Computed values

Within GGA-PBEsol, Ag5NiSn2 (space group Pm) (+0.5% biaxial strain in the (100) plane) is found to have a calculated band gap of 0.00 eV.

Within DFT-LDA, cubic TiCo2Bi (space group Fm-3m) (remark: without LO-TO splitting) is found to have an ω_max(Γ) of 192 cm⁻¹.

Experimentally, MnZn3 (α) has an ordered moment of 2.5 μB (for Mn, neutron diffraction). Within DFT-LDA, rhombohedral MnZn3 (space group R-3m) (remark: not the ground state) is found to have a N(E) within ~0.2 eV of EF of 0.743 states/eV per atom, a mean Fermi velocity ⟨vF⟩ of 3.314 10⁵ m/s, a spin polarization near the Fermi level of 11.96 % and a largest local spin magnetic moment μ_spin of 1.484 μ_B.

Within AIREBO (force field), a sheet of C (+0.5% uniaxial strain in its plane, at right angles to a shortest lattice vector) is found to have a frequency of the lowest Γ-point optical mode (negative values denote imaginary frequencies) of 512.6 cm⁻¹.

rhombohedral GaBAsSb (space group R3m) was studied in DFT-LDA, where its atomic volume equals 19.8 A^3/atom.

cubic WCo (space group Pm-3m) was studied in WC, where its atomic volume equals 13.1 A^3/atom.

Within PBE+D3(BJ), orthorhombic AlB5P6 (space group Amm2) (pressure: 3 GPa) is found to have a unit-cell edge length a of 6.359 Å, a b-axis length of 3.256 Å, a unit-cell edge length c of 17.44 Å, a mass density of 2.455 g/cc, a mean NN distance of 1.873 Å and a min. B–1NN distance of 1.776 Å.

As measured, GeO2 (rutile, P42/mnm) at ambient pressure has a band gap of 4.68 eV. beta-quartz GeO2 (space group P6222) (at 6 GPa) was studied in HSEsol, where its calculated Eg (direct) equals 5.011 eV.

Within PBE+D3(BJ), β-LiPb (space group Pm-3m) (remark: doubtful: the k-mesh, or the interpolation on it, may be too coarse) is found to have a N(E) within ~0.4 eV of EF of 0.373 states/eV per atom.

Within r²SCAN, Cs2AgSbBr6 double perovskite is found to have a ΔHf of -1.36 eV per atom.

rhombohedral GeSc2TiO6 (space group R3) was studied in HSE, where its calculated band gap equals 2.69 eV.

Within GGA-PBEsol, tetragonal In2AlN3 (space group I-4m2) (in the Ga2AlN3 lattice) (remark: doubtful) is found to have a direction-averaged optical dielectric constant of 6.253 and a mean long-wavelength refractive index of 2.501.

orthorhombic GaBNP (space group Pmn21) was studied in GGA-PBEsol, where its ΔHf equals -0.48 eV per atom.

Within PBE+D3, cubic Rb3Bi is found to have a ΔHf of -0.34 eV per atom.

As measured, LaTiO3 (phase not stated) has a saturation moment per atom of 0.0014 μB (4.2 K, weak ferromagnet). Within RPBE, trigonal LaTiO3 (space group P3m1) is found to have a net spin moment of 0.20 Bohr magnetons per atom.

In experiments on unstrained MoN (hexagonal, ordered, P63mc), the band gap is 0 eV (a metal, no gap). Within AM05, WC-type MoN (space group P-6m2) (+1% uniaxial strain along [1-100]) is found to have a calculated band gap of 0.00 eV.

A sheet of TiSeTe was studied in LDA (VWN), where its calculated band gap equals 0.00 eV.

hexagonal ordered W0.25Mo0.75S2 (space group P-6m2) was studied in GFN1-xTB (tight binding) (remark: doubtful: it relaxed to a cell whose proportions differ from the given one's by over 8%), where its calculated band gap equals 0.68 eV.

Within GGA-PBEsol, KAlZr2O6 (space group Amm2) (started as Cm) is found to have an atomic volume of 18.0 A^3/atom.

Within GGA-PBE, tetragonal Ga2AlAs2Bi (space group I-4m2) (in the Ga2AlAs2Sb lattice) (remark: doubtful) is found to have an arithmetic mean of the Voigt and Reuss shear moduli of 29.29 GPa, a Young's modulus E in the Hill approximation of 75.82 GPa, a stiffness matrix element C11 of 103.7 GPa, a stiffness matrix element C12 of 35.74 GPa, a stiffness matrix element C13 of 46.51 GPa and a stiffness matrix element C33 of 88.37 GPa.

rhombohedral ordered In0.5Al1.5O3 (space group R3) ((0001)-plane biaxial strain: +1.2%) was studied in HSE06@PBE, where its calculated band gap equals 5.24 eV.

Within GGA-PBEsol, monoclinic FeNiBP (space group Pm) is found to have an atomic volume of 9.4 A^3/atom.

cubic FePtNi6 (space group Fm-3m) ((111)-plane biaxial strain: +2%) was studied in revPBE, where its N(E) within ~0.2 eV of EF equals 1.185 states/eV per atom, its spin polarization near the Fermi level equals -71.93 % and its largest local spin magnetic moment μ_spin equals 3.026 μ_B.

Within PET-OMat-S (machine-learned potential), a freestanding sheet of ordered In0.5Ga0.5Se (isotropic in-plane strain of +2.4%) is found to have a frequency of the lowest Γ-point optical mode (negative values denote imaginary frequencies) of 43.00 cm⁻¹.

rhombohedral SrPbPI (space group R3m) was studied in optB88-vdW, where its electron band mass equals 0.31 m_0.

As measured, BiTe (P-3m1) has a formation enthalpy of -34 kJ/mol (298 K, EMF of concentration cells). cubic BiTe (space group F-43m) was studied in GGA-PBE (remark: doubtful: it includes the strain energy of another functional's geometry), where its ΔHf equals 0.18 eV per atom.

tetragonal Fe5Pt3Ni2 (space group P4/mmm) was studied in GGA-PBEsol, where its net spin moment equals 1.60 Bohr magnetons per atom.

hexagonal W2Mo5N7 (space group P-6m2) ((0001)-plane biaxial strain: -1.5%) was studied in GGA-PBE, where its atomic volume equals 10.1 A^3/atom.

Within DFT-LDA, Si4GeSn3 (space group Cm) (-3% biaxial strain in the (001) plane) is found to have a N(E) within ~0.2 eV of EF of 0.146 states/eV per atom, an energy relative to the unstrained structure of 17.40 meV/atom and an average in-plane stress (σxx + σyy)/2 (tensile > 0) of -3.807 GPa.

D022 MoAl3 was studied in GGA-PBE, where its stiffness matrix element C44 equals 90.54 GPa.

orthorhombic GdSeO3Cl (space group Pnma) was studied in PBE+U, where its largest local spin magnetic moment μ_spin equals 6.840 μ_B.

trigonal SbAlNP (space group P3m1) was studied in PET-OMat-S (machine-learned potential), where its ΔHf equals -0.01 eV per atom.